First-principles data

DFT (PBEsol) run on In3GaAl2N6 [Cm], -1% uniaxial strain along [100] finished: atomic volume = 13.0 A^3/atom
DFT (PBEsol) run on Bi2RuFeO6 [R3], +1% biaxial strain in the (0001) plane finished: atomic volume = 12.1 A^3/atom
DFT (PBE) run on tetragonal PbTiO3 [P4mm, no. 99], +2% (110) biaxial strain finished: atomic volume = 14.5 A^3/atom; vs lab value: unstrained PbTiO3 (P4mm): volume 12.66 Å³/atom (90 K, diffraction)
DFT (PBEsol) run on Cu6AlGa [Pmm2, no. 25] finished: atomic volume = 12.0 A^3/atom
DFT (PBE) run on SnGeSb4Te8 [Cm, no. 8] finished: atomic volume = 34.6 A^3/atom
PET-MAD-S 1.6 (machine-learned potential) run on Ga2Al2NAs3 [R3m, no. 160] finished: atomic volume = 19.9 A^3/atom
DFT (PBEsol) run on Hf4Ti3N7 [C2/m, no. 12], [010] axis strained uniaxially by -1% finished: atomic volume = 10.5 A^3/atom
PBE+D3 run on S [P3121, no. 152], +2.25% (0001) biaxial strain finished: atomic volume = 28.2 A^3/atom; vs lab value: unstrained S (Fddd): volume 25.76 Å³/atom (298 K, diffraction)
PBE+U run on MgCo2F8 [I422, no. 97] finished: atomic volume = 16.4 A^3/atom
MACE-MPA-0 (machine-learned potential) run on Ti3Cr2N5 [C2/m, no. 12], -0.8% (010) biaxial strain finished: atomic volume = 8.9 A^3/atom
CHGNet 0.3.0 (machine-learned potential) run on IrPt3Si4 [Pm, no. 6] finished: atomic volume = 15.3 A^3/atom
PET-MAD-S 1.6 (machine-learned potential) run on Cs2AuAsI6 [P4/mmm], P4/mmm order with 33% unlike pairs finished: atomic volume = 40.0 A^3/atom